Sr2PdPtP2 (space group Pc) | r2SCAN meta-GGA | E_f -1.17 eV per atom
orthorhombic Ta3N5 | PET-OMat-S (machine-learned potential) | E_f -1.11 eV per atom [experiment: formation enthalpy -849.8 kJ/mol (powder, high-temperature oxide melt drop solution calorimetry)]
ZrPtNiGa (space group P-6m2) | DFT (PBEsol) | E_f -0.81 eV per atom
Cd2Zn4SOTe4 (space group C2) | DFT (PBEsol) | E_f -0.49 eV per atom
Ba2Y2Ag2S4TeSe (space group Amm2) | PET-MAD-S 1.6 (machine-learned potential) | E_f -1.80 eV per atom
SnGe (space group Cmc21) | TM (remark: doubtful: it includes the strain energy of another functional's geometry) | E_f 0.27 eV per atom
SnZnSe2 (space group P63mc) | r2SCAN meta-GGA (remark: doubtful: it includes the strain energy of another functional's geometry) | E_f -0.54 eV per atom
C40 VSi2 | rVV10 | E_f -0.34 eV per atom [experiment: formation enthalpy -30 kcal/mol (298 K)]